DFT results

With r2SCAN+rVV10, we obtain for Zr8C4N3 (C2/m, No. 12) an E_f of -1.43 eV atom⁻¹.

With r2SCAN, we obtain for a (1 1 -2)-oriented Sc2Ti2N3 surface (C2/m, No. 12) a surface energy σ of 1.46 J/m².

With HSE06, we obtain for HfSnO4 (P2/c, No. 13) a calculated direct gap Eg^dir of 5.33 eV.

Calculations on Cu2GaAlO4 (P-3m1, No. 164) (temperature: 300, bands: hse06, carriers: holes, doping: 19) with r2SCAN's bands fitted to HSE06's (with spin-orbit coupling) yield an energy gap Eg of the band structure used, at the HSE06+SOC level of 2.86 eV.

Calculations on Ba2CrO4 (P21/c, No. 14) with r2SCAN+U yield a V/N of 17.0 A^3/atom. As measured, Ba2CrO4 (Pna21) has a volume of 16.76 Å³/atom (diffraction).

Calculations on BeAl2S4 (I-4) (temperature: 300) with Boltzmann equation in r2SCAN yield a directionally averaged lattice thermal conductivity κL at 300 K from the r2SCAN phonon BTE of 24.18 W m-1 K-1, a r2SCAN BTE phonon thermal conductivity κph in the direction of poorest heat conduction at 300 K of 22.63 W m-1 K-1, a κph anisotropy ratio (max/min, 300 K, r2SCAN-BTE) of 1.21, a r2SCAN BTE mode-averaged phonon linewidth normalized by frequency at 300 K of 0.53 % and a wave-like tunneling fraction of the lattice thermal conductivity at 300 K from the Boltzmann transport equation with r2SCAN of 0.28 %.

With Boltzmann equation in r2SCAN, we obtain for MgSn2O3 (Pnma, No. 62) a wave-like tunneling fraction of the lattice thermal conductivity at 300 K from the Boltzmann transport equation with r2SCAN of 8.98 %, a κph anisotropy ratio (max/min, 300 K, r2SCAN-BTE) of 2.30, a r2SCAN BTE phonon thermal conductivity κph in the direction of poorest heat conduction at 300 K of 2.75 W m-1 K-1, a mean relative phonon linewidth at 300 K (r2SCAN) of 3.1 % and a mean phonon thermal conductivity at 300 K calculated with the r2SCAN functional of 4.01 W m-1 K-1.

Calculations on K2AgRhBr6 (P-3m1, No. 164) with r2SCAN+rVV10 with independent particles and HSE06's gap, where absorption reaches 1 per μm (remark: by direct transitions alone, 0.22 eV above the indirect gap) yield a photon energy at α = 1 × 10⁴ cm⁻¹ of 2.48 eV.

With r2SCAN, we obtain for a (2 1 1)-oriented Fe9Co7 surface (Pm-3m, No. 221) a surface energy σ of 2.94 J/m².

Calculations on CdAlBiTe (Pca21, No. 29) with r2SCAN+rVV10 yield a density of 5.99 g/cm³, an energy relative to competing phases of 17 meV atom⁻¹ and a cohesive energy (E_coh) of 2.77 eV atom⁻¹.

Calculations on 1T-TiSe2 (P-3m1, No. 164) with PBEsol yield a shear modulus of elasticity of 26 GPa and a modulus of elasticity in tension of 63 GPa.

Calculations on AuAsO4 (C2/c, No. 15) with r2SCAN yield a V/N of 15.3 A^3/atom.